Calculated properties

Q: What does HSE give for LuScW2N6 [#8]?
A: The calculated least direct gap is 2.56 eV and the calculated band gap with spin-orbit coupling is 2.36 eV.

Task: estimate the r²SCAN+rVV10 result for HgVO3 [#2].
Answer: formation energy -1.91 eV per atom

Q: What does r²SCAN+rVV10 give for KICl2 [#123]?
A: The density is 2.86 g/cm³, the energy above competing phases is 58 meV/atom and the cohesive energy is 2.50 eV/atom.

Task: estimate the r²SCAN+rVV10, averaged at 300 K result for Cu2FeGaS4 [#82].
Answer: mean hole mass 1.40 mₑ

Task: estimate the r²SCAN+rVV10 result for spinel MgSc2Te4.
Answer: density 4.74 g/cm³, energy above competing phases 8 meV/atom and cohesive energy 4.21 eV/atom

Task: estimate the r²SCAN result for Pt2BiSb [#187].
Answer: resistivity at 300 K of a square wire 8 nm wide in r2SCAN 26.8 μΩ cm

Task: estimate the r²SCAN+rVV10 result for (AsI3)(PI3) [#146].
Answer: formation energy -0.10 eV per atom

Q: What does r²SCAN give for YIn2 [#194]?
A: The magnetic moment is 0.00 μB per atom.

Q: What does r²SCAN+rVV10 give for Li2AgAl [#216]?
A: The formation energy is -0.21 eV per atom.

Q: What does r²SCAN give for LuSeF [#129]?
A: The calculated band gap is 1.56 eV.

Q: What does r²SCAN give for AgScSe2 [R3m]?
A: The density is 5.42 g/cm³, the energy above competing phases is 8 meV/atom and the cohesive energy is 4.26 eV/atom.
In experiments on AgScSe2 (orthorhombic, AgErSe2 type, P212121), the density is 5.33 g/cm³ (X-ray density).

Task: estimate the r²SCAN+rVV10 result for CsBO2 [R-3c].
Answer: change of the mean refractive index with pressure 17.85 10⁻³ per GPa, largest stress-optic coefficient 7.9 per TPa, largest acousto-optic figure of merit for longitudinal sound 13.81 10⁻¹⁵ s³/kg and largest Brillouin figure n⁷p²/ρv 157.8 10⁻⁹ m² s/kg

Q: What does r²SCAN with spin-orbit coupling give for LiSrAs [#62]?
A: The band gap with spin-orbit coupling in r2SCAN is 1.43 eV.

Task: estimate the r²SCAN result for Zr8Ti2Sb7 [Pnnm].
Answer: magnetic moment 0.00 μB per atom

Q: What does r²SCAN give for BaSi4 [#166]?
A: The formation energy is -0.16 eV per atom.

Task: estimate the HSE result for Li3Be2I7 [C2/m].
Answer: calculated least direct gap 4.75 eV and calculated band gap with spin-orbit coupling 4.38 eV

Q: What does HSE give for ZnCN2 [#122]?
A: The calculated band gap is 4.85 eV.
Experimentally, ZnCN2 (I-42d) has a band gap of 4.32 eV (indirect gap).

Q: What does r²SCAN+rVV10 give for CsK2Ag3As2 [R-3m]?
A: The volume is 28.2 Å³ per atom.

Task: estimate the r²SCAN result for Pd2BiSb [P-6m2].
Answer: calculated band gap 0.00 eV

Task: estimate the r²SCAN+rVV10 result for Bi2GeTeSe3 [#160].
Answer: volume 28.3 Å³ per atom

Task: estimate the r²SCAN+rVV10 result for ScIn2P3S12 [#82].
Answer: formation energy -0.63 eV per atom

Task: estimate the Boltzmann equation in PET-MAD, on a structure that the potential relaxed and DFT didn't result for lithium niobate-type MgTiO3 (temperature: 300).
Answer: mean lattice thermal conductivity at 300 K by the Boltzmann equation in a learned potential 13.17 W/(m K), lattice thermal conductivity in its best direction at 300 K by the Boltzmann equation in a learned potential 13.61 W/(m K), lattice thermal conductivity in its worst direction at 300 K by the Boltzmann equation in a learned potential 12.29 W/(m K), ratio of the best direction's lattice thermal conductivity to the worst's at 300 K by the Boltzmann equation in a learned potential 1.11, mean lattice thermal conductivity with one isotope of each element at 300 K by the Boltzmann equation in a learned potential 13.34 W/(m K) and mean width of the phonons, as a share of their frequency, at 300 K by the Boltzmann equation in a learned potential 1.3 %
Experimentally, MgTiO3 (R-3) has a thermal conductivity of 7.53 W/(m K) (commercial dielectric ceramic grade).

Q: What does r²SCAN give for MgCuGa [#74]?
A: The magnetic moment is 0.00 μB per atom.

Q: What does Boltzmann equation in PET-MAD (on a structure that the potential relaxed and DFT didn't) give for CaZn2P2 [#164] (temperature: 300, grain: 50)?
A: The free path beyond which half of the heat is carried at 300 K by the Boltzmann equation in a learned potential is 40.1 nm and the mean lattice thermal conductivity in grains of 50 nm at 300 K by the Boltzmann equation in a learned potential is 3.5 W/(m K).